Within MEAM (force field), beta-Co (started as fcc) is found to have a cell volume per atom of 11.1 Å^3/atom. In the lab, it shows a volume of 11.17 Å³/atom (diffraction).
2H-WSe2 (+1% biaxial strain in the (0001) plane) was studied in GFN1-xTB (tight binding), where its cell volume per atom equals 19.2 Å^3/atom. Experimentally, unstrained WSe2 (P63/mmc) has a volume of 20.26 Å³/atom (diffraction).
YGa2AlN4 (Pm) (+0.8% uniaxial strain along [100]) was studied in PBEsol, where its cell volume per atom equals 12.6 Å^3/atom.
Within PBE, KLaHf2O6 (Amm2) (at 4 GPa) is found to have a cell volume per atom of 13.7 Å^3/atom.
Mg3Fe3As4 (P-43m) was studied in PET-OMat-S (machine-learned potential) (remark: not the ground state), where its cell volume per atom equals 18.5 Å^3/atom.
Within PBE, V3Co3B (Fd-3m) is found to have a cell volume per atom of 11.3 Å^3/atom.
Within SevenNet-l3i5 (machine-learned potential), CoAs (Pnma) is found to have a cell volume per atom of 13.4 Å^3/atom. In the lab, it shows a volume of 13.52 Å³/atom (diffraction).
Within PBE, Zr2TiN3 (C2/m) is found to have a cell volume per atom of 11.3 Å^3/atom.